Calculated properties

crystal; space group; system; functional; remark; result; experiment
Hf2IrRhPd2Ga2; P-4m2, No. 115; -; r2SCAN-L; -; D(E) averaged from about 0.2 eV below to about 0.2 eV above EF 0.586 states/eV per atom; -
Mo4Rh8Co3Ni; Cm; -; BEEF-vdW; -; net magnetic moment μ 0.2 μB per atom; -
Heusler Co2FeSi; -; uniaxially strained by -1.5% along [111]; r²SCAN; -; "D(E) averaged from about 0.2 eV below to about 0.2 eV above EF 0.153 states/eV per atom; average Fermi velocity 10.03 10⁵ m/s; spin polarisation near the Fermi level 75.67 %; max. atomic spin moment ms 3.172 Bohr magnetons"; unstrained Co2FeSi (L2_1 full Heusler, Fm-3m): ordered moment = 2.6 μB (for Fe, 300 K, XMCD at L2)
ThFe2Si2; I4/mmm, No. 139; uniaxially strained by -3.6% along [100]; PET-OMat-S (machine-learned potential); -; "E_strained − E_unstrained 12.97 meV/atom; uniaxial stress (+ tensile, − compressive) -7.175 GPa"; -
Y3O; R-3c; -; rMGGAC; -; calculated bandgap energy 0.0 eV; -
MnAg7; I4/mmm, No. 139; -; SevenNet-0 (machine-learned potential); doubtful; E_form 0.1 eV atom⁻¹; -
CsTlF2; Amm2, No. 38; cell parameters taken from RbTlF2; r²SCAN; -; calculated Eg (direct) 3.286 eV; -
Sc2Cr4Ge5; Ibam, No. 72; -; GGA-PBE; -; net magnetic moment μ 0.2 μB per atom; -
CrTaNbN3; P3m1; -; HSE; -; net magnetic moment μ 0.3 μB per atom; -
Cr4AgZnO8; F-43m, No. 216; -; HSE; doubtful: the result may have an error that comes from the set-up or the analysis; max. atomic spin moment ms 2.508 Bohr magnetons; -
K2BaSnI6; R3, No. 146; under 4 GPa pressure; HSE; doubtful; electron effective mass 2.24 m₀; -
HgZn5S5Se; P3m1; -; LDA; -; E_form -0.7 eV atom⁻¹; -
MgTiCdGa; Pmmm; -0.5% biaxial strain in the (010) plane; LDA; -; "D(E) averaged from about 0.2 eV below to about 0.2 eV above EF 0.463 states/eV per atom; average Fermi velocity 4.317 10⁵ m/s; E_strained − E_unstrained 0.469 meV/atom; mean biaxial stress (tension positive) -0.886 GPa"; -
CdIn2SiO6; R3, No. 146; ordered R3 structure with 38% unlike-atom pairs; HSE; -; total energy with respect to the R-3-ordered phase 13.39 meV/atom; -
B19 VPt; Pmma, No. 51; -; MEAM (force field); -; cell volume per atom 14 Å^3/atom; VPt (P4/mmm): volume = 14.08 Å³/atom (diffraction)
AgMnSnSe4; Imma; -; AM05; -; net magnetic moment μ 0.4 μB per atom; -
ZnAl2SiN4; I-42m, No. 121; cell parameters taken from ZnAl2GeN4; PET-MAD-S 1.6 (machine-learned potential); -; bulk modulus K 166 GPa; -
CaTi2O4; Cmcm, No. 63; -; GGA-PBEsol; -; D(E) averaged from about 0.4 eV below to about 0.4 eV above EF 0.411 states/eV per atom; -
MnAu2Sn; Fm-3m, No. 225; -; HSE; -; "D(E) averaged from about 0.2 eV below to about 0.2 eV above EF 0.207 states/eV per atom; spin polarisation near the Fermi level -30.65 %; max. atomic spin moment ms 4.377 Bohr magnetons"; -
Nb5Cd; Cmmm; -; PET-MAD-S 1.6 (machine-learned potential); without LO-TO splitting; highest optical phonon frequency at Γ 222 cm-1; -
B1 AlN; -; ε = +1.5% along [001], all other strain components zero; r2SCANh; -; calculated Eg (direct) 7.104 eV; AlN (F-43m): smallest direct gap = 5.93 eV (film, spectroscopic ellipsometry)
MgCd2SSe2; Imm2, No. 44; -; HSE; -; Debye temperature ΘD from the average sound velocity 220.2 K; -
Hf2CrN; P6_3/mmc, No. 194; -; PBEsol+DMFT; not the ground state; "largest long-lived d-shell local moment in the paramagnetic state 3.599 Bohr magnetons; max. instantaneous d moment 3.849 Bohr magnetons"; -
C24H20ClNO2Se2; P-1, No. 2; -; rVV10; doubtful; electron effective mass 6.59 m₀; -
BaZn3Si; P4/nmm; -; GGA-PBEsol; -; "elastic constant C33 75.84 GPa; elastic constant C44 45.67 GPa; Voigt-Reuss-Hill Poisson ratio ν_VRH 0.244; longitudinal wave speed cL in a polycrystal 4.187 km s⁻¹; polycrystalline shear wave velocity 2.437 km s⁻¹; Debye temperature ΘD from the average sound velocity 294.7 K"; -
Ga2SeTe2; R3m, No. 160; -; BEEF-vdW; -; D(E) averaged from about 0.2 eV below to about 0.2 eV above EF 0.389 states/eV per atom; -
C7Cl5N; Pc; -; LDA; doubtful; directional harmonic mean hole mass ⟨1/mh*⟩⁻¹ 3.144 m₀; -
RbKCuP; P2_1/m, No. 11; -; TASK; doubtful; directional harmonic mean hole mass ⟨1/mh*⟩⁻¹ 3.066 m₀; -
Sn3TeSeS4; -; sheet; LDA; doubtful; ionization potential (IP) 6.2 eV; -
Ca2YSe3; P-3m1, No. 164; cell parameters taken from Ca2YS3; HSE; -; "D(E) averaged from about 0.2 eV below to about 0.2 eV above EF 0.186 states/eV per atom; isotropic shear modulus μ (Hill approximation) 52.38 GPa; VRH-averaged elastic modulus E 133.6 GPa; elastic constant C11 166.4 GPa; elastic constant C12 53.38 GPa; elastic constant C13 77.66 GPa"; -
Sn3Pt2Se10; P-3m1, No. 164; -; rev-vdW-DF2; -; cell volume per atom 24 Å^3/atom; -
PuGe2; P6/mmm, No. 191; -; MACE-MPA-0 (machine-learned potential); not the ground state; cell volume per atom 21 Å^3/atom; PuGe2 (I41/amd): volume = 19.36 Å³/atom (diffraction)